We ran DFT-PBEsol on Sc5Sn3 (P63/mcm) and found that its volume is 22.7 Å³/atom. As measured, Sc5Sn3 (P63/mcm) has a volume of 22.85 Å³/atom (diffraction). We ran PBE0 on Sr (Fm-3m) and found that its volume is 55.7 Å³/atom. Measurements on it find a volume of 56.32 Å³/atom (diffraction).